Computed values

compound	symmetry	method	Drude plasma energy ħω_p averaged over directions [eV]	directionally averaged resistivity–mean free path product [10⁻¹⁶ Ω m²]	experimental value
Pb	Fm-3m	SCAN	9.413	8.231	plasma energy = 7.36 eV (Drude fit by eye to infrared optical constants)